DFT results

We ran PET-MAD-S 1.6 (machine-learned potential) on Pb2Si3Ge5 in I-4m2 and found that its lowest optical phonon frequency at Γ (imaginary shown as negative) is 34.96 1/cm. We ran PW91 on Be2Si in Fm-3m (+0.5% biaxial strain in the (001) plane) and found that its electronic DOS in a window of about ±0.2 eV centered on the Fermi energy is 0.134 states/eV per atom. We ran PET-OMat-S (machine-learned potential) on CaIn in I4/mmm and found that its heat of formation is -0.49 eV atom⁻¹. When NbHf2TiO8 in #12 is calculated with DFT-PBE, the maximum atom-resolved spin moment is 0.412 μ_B. When WMoN2 in Pmm2 (-1.5% uniaxial strain along [100]) is calculated with PET-OMAD-S (machine-learned potential), the energy difference ΔE with respect to the unstrained lattice is 2.680 meV per atom and the σ_uniaxial (tensile > 0) is -5.845 GPa. We ran DFT-PBE on wurtzite CdSe in P63mc (+1.5% biaxial strain in the (0001) plane, other dimensions held) and found that its energy difference ΔE with respect to the unstrained lattice is 4.202 meV per atom and its half-trace of the in-plane stress tensor (compression negative) is 1.449 GPa. When a sheet of Al6TeSe3S2 is calculated with HSE06@PBE (remark: doubtful), the ionisation energy is 6.39 eV. We ran DFT-PBEsol on GaTiLa2O6 in #123 (fixed La2TiScO6 cell) and found that its electronic DOS in a window of about ±0.2 eV centered on the Fermi energy is 0.356 states/eV per atom, its spin polarization near EF is 48.92 % and its maximum atom-resolved spin moment is 0.427 μ_B. We ran DFT (LDA) on Ti2CS2 in #139 and found that its V/N is 16.5 Å^3/atom. When Ga5InSbAs5 in #156 ((0001) biaxial strain, ε = +2%) is calculated with DFT (r2SCAN), the V/N is 25.5 Å^3/atom. We ran CHGNet 0.3.0 (machine-learned potential) on PdTiGe in #189 (-3% [11-20] uniaxial strain, lateral dimensions fixed) and found that its energy difference ΔE with respect to the unstrained lattice is 8.063 meV per atom and its σ_uniaxial (tensile > 0) is -5.571 GPa. We ran DFT (LDA) on SnSi3 in #156 and found that its V/N is 22.8 Å^3/atom. We ran optB86b-vdW on Al2PAs in P-4m2 (+2.4% biaxial strain in the (001) plane) and found that its energy difference ΔE with respect to the unstrained lattice is 8.535 meV per atom and its half-trace of the in-plane stress tensor (compression negative) is 2.580 GPa. When NiSi in #62 (fixed PdSi cell) is calculated with DFT (LDA), the computed band gap Eg is 0.00 eV. Measurements on unstrained NiSi (Pnma) find a band gap of 0 eV (metallic, no gap). When ZrGeSi in #22 is calculated with PET-OMat-S (machine-learned potential), the heat of formation is -0.55 eV atom⁻¹. We ran DFT (LDA) on ZnCdW2O6 in R3 (at 10 GPa) and found that its V/N is 10.7 Å^3/atom. When AlScLa2O6 in #123 (at 4 GPa) is calculated with DFT-PBE, the cell parameter a is 5.504 Å, the lattice constant c is 3.958 Å, the ρ_calc is 6.174 g/cm³ and the average nearest-neighbour interatomic distance is 2.074 Å. We ran DFT-PBEsol on LiKTe2 in #194 (at 1.5 GPa) (remark: without LO-TO splitting) and found that its highest Γ-point phonon frequency is 203 1/cm. We ran DFT-PBEsol on a 2D sheet of MgSn3O4 (biaxially strained in plane by -0.75%) and found that its average nearest-neighbour interatomic distance is 2.084 Å, its distance between the outermost atomic planes is 2.389 Å and its longest Sn bond length in the first coordination shell is 2.236 Å. When Cd2SeTe in #156 is calculated with PBE+D3(BJ), the incompressibility is 45 GPa. When Ir4Pd4GeSi7 in Pm is calculated with DFT (r2SCAN), the d_min(Pd–first shell) is 2.410 Å and the longest Pd bond length in the first coordination shell is 3.037 Å. We ran DFT-PBEsol on SnMgNa2 in #194 (+3% biaxial (0001) strain at constant perpendicular cell length) (remark: without LO-TO splitting) and found that its highest Γ-point phonon frequency is 196 1/cm. When beta-AlGaO3 in #12 (uniaxial [010] strain of +1.5%) is calculated with MACE-MPA-0+D3(BJ) (machine-learned potential), the V/N is 10.3 Å^3/atom. We ran PET-OMAD-S (machine-learned potential) on Sn2CSi5 in #35 and found that its incompressibility is 87 GPa. We ran DFT-PBE on a 2D sheet of InSe (+1.2% in-plane uniaxial strain perpendicular to the shortest lattice vector) and found that its CBM depth below vacuum is 4.55 eV. When SnCa3I8 in #156 ((0001) biaxial strain, ε = -1%) is calculated with HSE06@PBE, the computed lowest direct bandgap is 2.883 eV. We ran DFT-PBEsol on Au2In5Sb7 in #160 and found that its electronic DOS in a window of about ±0.4 eV centered on the Fermi energy is 0.303 states/eV per atom. When β-NaS in #194 (at 4 GPa) is calculated with DFT-PBEsol, the average electron effective mass is 0.51 m₀. When Ga2InScO6 in #146 ((0001) biaxial strain, ε = -0.5%) is calculated with PET-OMAD-S (machine-learned potential), the energy difference ΔE with respect to the unstrained lattice is 0.633 meV per atom and the half-trace of the in-plane stress tensor (compression negative) is -1.885 GPa. When VYO3 in #194 is calculated with DFT (r2SCAN), the computed band gap Eg is 0.00 eV. Experiment gives VYO3 (orthorhombic perovskite, G-type spin and C-type orbital order, Pnma) a band gap of 1.5 eV (single crystal, 10 K, reflectivity with Kramers-Kronig analysis). When Nb2TiVSi4 in Pmm2 (-1.2% uniaxial strain along [100]) is calculated with DFT (r2SCAN), the electronic DOS in a window of about ±0.2 eV centered on the Fermi energy is 0.418 states/eV per atom. When Nb5TaCN5 in #156 is calculated with DFT-PBEsol, the heat of formation is -1.07 eV atom⁻¹.